{"compound": "SnGa4Ir5", "space_group": "P4/mmm", "method": "r²SCAN", "average volume per atom [Å3/atom]": 15}
{"compound": "MnP-type FeP", "space_group": "Pnma", "system": "(011) surface", "method": "RPBE", "adsorption energy of atomic hydrogen at the GGA-RPBE level [eV]": -0.15, "adsorption energy of atomic oxygen at the GGA-RPBE level [eV]": 0.37, "ΔE_H* − ΔE_O* (RPBE) [eV]": -0.52}
{"compound": "Si: silicon with 1 Pt and 3 H added, in charge state +1, structure 4675fd", "method": "Our DFT code (PBEsol)", "energy change from the start [eV]": -0.45}
{"compound": "PtGd2", "space_group": "Pnma", "method": "r²SCAN", "maximum local magnetic moment [μ_B]": 7.19, "saturation magnetic polarisation Js [T]": 2.30, "absolute value of the spin polarization at EF [%]": 15, "ferromagnetic stabilization energy relative to the lowest competing magnetic order [meV per magnetic atom]": 5}
{"compound": "RhLi", "space_group": "P-6m2", "method": "GGA-PBE", "density [g cm⁻³]": 6.81, "signed distance to the hull of all other phases (positive above) [meV atom⁻¹]": -92, "atomisation energy per atom [eV atom⁻¹]": 3.85, "DOS at the Fermi level [per eV per atom]": 0.82}
{"compound": "aluminium oxychloride", "space_group": "Pmmn", "method": "r²SCAN+rVV10", "E_form [eV atom⁻¹]": -2.7, "experiment": "formation enthalpy -794.8 kJ/mol (powder, 298 K, solution calorimetry)"}
{"compound": "Al2ZrMg", "space_group": "P4/mmm", "method": "r²SCAN", "average volume per atom [Å3/atom]": 18}
{"compound": "ordered Mg0.5Zn0.5S", "space_group": "I-42d", "method": "r²SCAN", "ion-clamped dielectric constant (r²SCAN)": 4.51}
{"compound": "CuZnTe2", "space_group": "Pmc21", "method": "GGA-PBE", "density [g cm⁻³]": 5.81, "atomisation energy per atom [eV atom⁻¹]": 2.57, "DOS at the Fermi level [per eV per atom]": 0.61}
{"compound": "PtY2BaO5", "space_group": "P4/mbm", "system": "(101) face", "method": "r²SCAN", "valence band maximum below the vacuum level [eV]": 4.3}
{"compound": "NiBaAs", "space_group": "Pnma", "system": "(001) face, ISPIN = 1", "method": "r²SCAN", "electron work function [eV]": 2.1}
{"compound": "crystal of GaSe with zinc doping of 10^18.7 per cm³, thermally annealed at 600 °C following 900 °C growth at anion share 1 under hydrogen at 10^0 bar", "method": "VASP (PBEsol with hybrid band edges)", "common logarithm of the number of holes per cubic centimeter": 16.14, "log₁₀ of the concentration of compensating charges in cm⁻³": 17.98, "supersaturation of the dopant [eV]": 0.239}
{"compound": "1T-titanium(IV) sulfide", "method": "rev-vdW-DF2", "interlayer sliding barrier [meV/Å^2]": 4.15, "interlayer sliding barrier (at the harder gap if there are two) [meV/Å^2]": 4.15}
{"compound": "MoSeBr", "space_group": "F-43m", "method": "HSE06+D3", "calculated band gap Eg [eV]": 1.8}
{"compound": "Th3La2N5", "space_group": "I4/mmm", "method": "r²SCAN+rVV10", "density [g cm⁻³]": 9.86, "signed distance to the hull of all other phases (positive above) [meV atom⁻¹]": 33, "atomisation energy per atom [eV atom⁻¹]": 6.91, "DOS at the Fermi level [per eV per atom]": 0.31}
{"compound": "HfN on nitride planes Al·Al·Al·Al·Al·Al on GaN at +0% strain, In in channel plane 4", "method": "Our DFT code (PBE)", "remark": "planes in order from the GaN", "carrier density per unit area [10¹²/cm²]": 33.5, "φb,mean [eV]": 1.20, "smallest out-of-plane buckling of a nitride atomic layer [angstrom]": 0.57, "depth of the two-dimensional electron gas [angstrom]": 7.76, "subband splitting ΔE [eV]": 0.999}
{"compound": "Heusler InAg2Sc", "system": "(111) face", "method": "r²SCAN+rVV10", "surface energy γ [J/m²]": 1.5}
{"compound": "VZr2As2", "space_group": "I4/mmm", "method": "r²SCAN+rVV10", "total magnetic moment per atom [μB per atom]": 0.0}
{"compound": "lutetium(III) telluride", "space_group": "R-3", "method": "r²SCAN", "total magnetic moment per atom [μB per atom]": 0.0}
{"compound": "TiAg4S4", "space_group": "I-42m", "method": "r²SCAN+rVV10", "E_form [eV atom⁻¹]": -0.6}
{"compound": "SrTiO3", "space_group": "Cmcm", "method": "r²SCAN+rVV10", "calculated band gap Eg [eV]": 2.0, "experiment": "SrTiO3 (perovskite): band gap 3.2 eV (indirect, approximate)"}
{"compound": "Al2CaGeO6", "space_group": "C2", "method": "NEVPT2", "position of the Cr³⁺ ⁴T_2 absorption band [eV]": 1.95, "position of the Cr³⁺ ⁴T_1(⁴F) absorption band [eV]": 2.96}
{"compound": "threefold vacancy beside Sc in ZrO2 at Δμ(O) = −3.5 eV", "method": "VASP (HSE06 single points, Freysoldt)", "thermal ionisation energy of the first trapped electron [eV]": 1.35, "first-electron optical trap depth [eV]": 2.37, "effective correlation energy U [eV]": 0.598, "binding energy E_bind [eV]": 0.784}
{"compound": "SrZnCl4", "space_group": "I41/a", "method": "r²SCAN+rVV10", "average volume per atom [Å3/atom]": 25}
{"compound": "CsSb4O6Cl", "space_group": "P6/mmm", "method": "vdW-DF3-opt2", "E_form [eV atom⁻¹]": -1.5}
{"compound": "indium antimonate", "space_group": "P2/c", "method": "HSE", "calculated direct band gap [eV]": 3.02}
{"compound": "Rh3Au on Ru(0001)", "method": "VASP (RPBE)", "energy of the most favorable exchange with the second layer [eV]": 0.50, "OH scaling-relation residual [eV]": 0.09, "overpotential for the oxygen reduction reaction [V]": 1.07}
{"compound": "GaNi2Mg", "space_group": "Fm-3m", "method": "r²SCAN", "E_form [eV atom⁻¹]": -0.3}
{"compound": "MgBa3S3Cl2", "space_group": "P63/mcm", "method": "r²SCAN+rVV10", "density [g cm⁻³]": 4.37, "signed distance to the hull of all other phases (positive above) [meV atom⁻¹]": 30, "atomisation energy per atom [eV atom⁻¹]": 4.71}
{"compound": "ordered Sn0.5Ge0.5S", "space_group": "P21/m", "system": "(100) face", "method": "HSE06, with the vacuum from r²SCAN+rVV10", "HSE06 ionisation potential (IP) [eV]": 4.46, "depth of the HSE06 conduction band edge below the vacuum level at the most stable surface [eV]": 3.33}
{"compound": "SnSrAs2", "space_group": "I4/mcm", "method": "r²SCANh", "E_form [eV atom⁻¹]": -0.7}
{"compound": "AlCuTeSe", "space_group": "I212121", "method": "HSE06+D3", "average volume per atom [Å3/atom]": 24}